Calculated properties

ZrAg5Sn2 in Pmm2 was studied in PBEsol, where its density of states within about 0.4 eV of the Fermi level equals 0.426 states/eV per atom. A (11-20)-oriented surface of rhombohedral NiTiSi₄ in R-3m, no. 166 (3.6 Å film) was studied in PBE, where its density of states within about 0.2 eV of the Fermi level equals 0.480 states/eV per atom. Within PBE, a (010)-oriented surface of monoclinic GaIn₅As₆ in Cm, no. 8 (6.5 Å film) is found to have an ionization energy of 4.9 eV. Within PBE+D3(BJ), a sheet of monoclinic Sb₄SeS₅ in Cm, no. 8 (2 layers) (remark: doubtful) is found to have an electron affinity of 4.9 eV. Within MS2, AlGa3O6 in Cm is found to have a computed band gap of 3.0 eV. Experimentally, Al0.5Ga1.5O3 (alloy, monoclinic beta, C2/m) has a band gap of 5.15 eV (film, XPS energy loss onset). A sheet of alpha-platinum dioxide in P-3m1, no. 164 (4 layers) was studied in r2SCAN+D3(BJ), where its hole mass (harmonic mean over directions) equals 1.928 m_e. Within PBE, orthorhombic Zr₂HfN₃ in Immm, no. 71 is found to have a lattice constant a of 3.236 Å, a lattice constant b of 4.574 Å, a lattice constant c of 9.722 Å, a density of 9.302 g/cm³, a mean distance to the nearest neighbour of 2.270 Å and a shortest distance between two atoms of 2.253 Å. A (10-10)-oriented surface of 2H-zinc sulfide (13.1 Å film) was studied in WC, where its ionization energy equals 5.9 eV. In experiments on ZnS (phase not stated), the ionisation energy is 7.5 eV. Within PW91, a (010)-oriented surface of MnP-type nickel germanide (6.9 Å film) (remark: doubtful: it includes the strain energy of another functional's geometry) is found to have a surface energy of 1.4 J/m2. A sheet of trigonal copper(I) iodide in P3m1, no. 156 (4 layers) was studied in PBE+D3, where its cleavage energy equals 0.3 J/m2. monoclinic Ca₂I₃Br in C2/m, no. 12 was studied in PBEsol, where its formation energy equals -1.9 eV/atom. Within r2SCAN+SOC, tetragonal Al₂Mo in P4/mmm, no. 123 is found to have a density of states within about 0.4 eV of the Fermi level of 0.402 states/eV per atom. Within PBE, a neutral Ba vacancy in BaPdF4 in I4/mcm (24-atom cell) is found to have a net spin moment of the cell of 2 μB and a largest spin moment on one atom of 0.301 μB. Within PBEsol+D3, a tin atom occupying an antimony lattice site (Sn_{Sb}) (site 2 of 2) in a sheet of Bi₂Sb₂SeSTe₄ (1 in 4) (remark: doubtful) is found to have a net spin moment of the cell of 0.477 μB and a largest spin moment on one atom of 0.058 μB. Within MACE-MPA-0 (machine-learned potential), a tin atom occupying an aluminum lattice site (Sn_{Al}) in tetragonal AlGaScN₃ in I4mm, no. 107 (under -2% of biaxial strain in the (001) plane, 1 in 5) (remark: doubtful: it relaxed to a cell whose proportions differ from the given one's by over 8%) is found to have a substitution energy of 3.1 eV. Within PBE+rVV10L, a neutral oxygen monovacancy (V_{O}) (site 5 of 9) in rhombohedral alite (tricalcium silicate) (27-atom cell) is found to have a computed widest gap near the Fermi level of 2.623 eV and a computed gap between filled and empty levels of 2.623 eV. Neutral hydrogen at an interstitial site (Hᵢ) in rutile-type vanadium(II) fluoride (24-atom cell) was studied in PBE, where its net spin moment of the cell equals 23 μB. rhombohedral MgBaC₂O₆ in R-3m, no. 166 was studied in r2SCAN+D4, where its computed band gap equals 4.7 eV. Within PBEsol, the (110) surface of NbRu2Al in P4/mmm (6.6 Å film) is found to have a density of states within about 0.2 eV of the Fermi level of 0.789 states/eV per atom. The (100) surface of TaNiAl2 in I-4m2 (3.8 Å film) was studied in vdW-DF2 (remark: doubtful: it includes the strain energy of another functional's geometry), where its surface energy equals 1.5 J/m2. Within PBEsol, cubic cesium lead chloride is found to have a volume of 36 Å³/atom. In experiments on it, the volume is 35.22 Å³/atom (diffraction). Within r2SCAN+rVV10, a (100)-oriented surface of tetragonal Al₅P₂As₃ in I-4m2, no. 119 (4.0 Å film) is found to have an ionization energy of 5.9 eV. Within PBE, the (10-10) surface of L11 PtCu in R-3m (6.3 Å film) is found to have a mean distance to the nearest neighbour of 2.594 Å, a distance between the film's outermost nuclei of 5.274 Å and a shortest distance between two atoms of 2.548 Å. Within PBE, an arsenic atom occupying a bismuth lattice site (As_{Bi}) in a sheet of BiSbSe₃ (1 in 7) is found to have an electron affinity of 4.8 eV. Within PBEsol, orthorhombic Ga₂NP in Pmn2₁, no. 31 is found to have a formation energy of -0.3 eV/atom. Within HSE06, a (100)-oriented surface of tetragonal LiBGeO₄ in I-4, no. 82 (9.0 Å film) is found to have an electron affinity of 3.2 eV. A neutral titanium monovacancy (V_{Ti}) (site 3 of 3) in monoclinic Ti₃HfBe₄Si₄ in P2/m, no. 10 (24-atom cell) was studied in PBEsol, where its mean outward shift of the defect site's first shell of neighbours equals -0.046 Å and its largest shift of a host atom equals 0.132 Å. Within HSE06, tetragonal SnSiO₄ in P-42₁m, no. 113 is found to have a computed widest gap near the Fermi level of 3.589 eV and a computed gap between filled and empty levels of 3.589 eV. rhombohedral HfSiC₂ in R3m, no. 160 was studied in PBEsol, where its lowest optical phonon at the zone centre (negative if imaginary) equals 123.6 cm⁻¹. A (110)-oriented surface of tetragonal CdMgSe₂ in I-42d, no. 122 (6.4 Å film) was studied in PBE+D3(BJ), where its ionization energy equals 5.9 eV. A sheet of orthorhombic dichromium pentoxide in Pmmn, no. 59 (2 layers) was studied in rev-vdW-DF2 (remark: doubtful), where its ionization energy equals 6.6 eV. A neutral V vacancy in Ta2VC3 in P-3m1 (24-atom cell, from the pure elements) was studied in SevenNet-l3i5 (machine-learned potential), where its formation energy equals 4.7 eV.